First-principles data

crystal  symmetry  system  measured  functional  remark  result
ScNi2Ga2  I4/mmm, #139  -  -  PBEsol  -  volume per atom 14.6 Å3/atom
kotulskite (palladium monotelluride)  -  ε_[1-100] = +2.4%, uniaxial  unstrained PdTe (P63/mmc): volume = 21.17 Å³/atom (diffraction)  HSE12  -  volume per atom 21.3 Å3/atom
La2CdCu  P4/mmm  -  -  HSE06  -  C13 36.58 GPa; C33 61.67 GPa; C44 27.90 GPa; Poisson's ratio (Voigt–Reuss–Hill average) 0.313; aggregate compressional wave velocity VP 3.271 km/s; polycrystalline transverse sound velocity 1.707 km/s
magnesium boron nitride  P4/mmm, #123  -  -  LDA  doubtful: the gap is so narrow that the bands may be inverted  reciprocal of the direction-averaged inverse hole effective mass 0.749 mₑ
SrMgAg2Ga2  P-3m1, #164  -  -  optB88-vdW  -  volume per atom 22.1 Å3/atom
A15 Nb3Au  -  -  -  r2SCAN  -  incompressibility 194 GPa
ZrSiC2  P63mc  -  -  PBEsol  doubtful  mean clamped-ion dielectric constant 14.54; n∞ (orientational average) 3.813
Cu3AlNi2  P3m1, #156  -  -  LDA  -  density of states within about 0.2 eV of the Fermi energy 0.705 states/eV per atom; spin polarization P close to the Fermi level -14.60 %; maximum site-projected spin moment 0.173 Bohr magnetons
beta-Co2As2O7  C2/m  -  -  HSE06  -  theoretical VBM–CBM gap 3.65 eV
Mo2RhIr  Pmmm, #47  -  -  PET-MAD-S 1.6 (machine-learned potential)  -  enthalpy of formation -0.21 eV per atom
Ni3Zn2Al  Cmmm  -  -  HSE06  without LO-TO splitting  maximum zone-center phonon frequency (no LO-TO splitting) 325 cm^-1
lead sesquioxide  P2_1/c, #14  at a pressure of 16 GPa  Pb2O3 (P21/c) at ambient pressure: volume = 15.28 Å³/atom (diffraction)  PBEsol  -  volume per atom 13.6 Å3/atom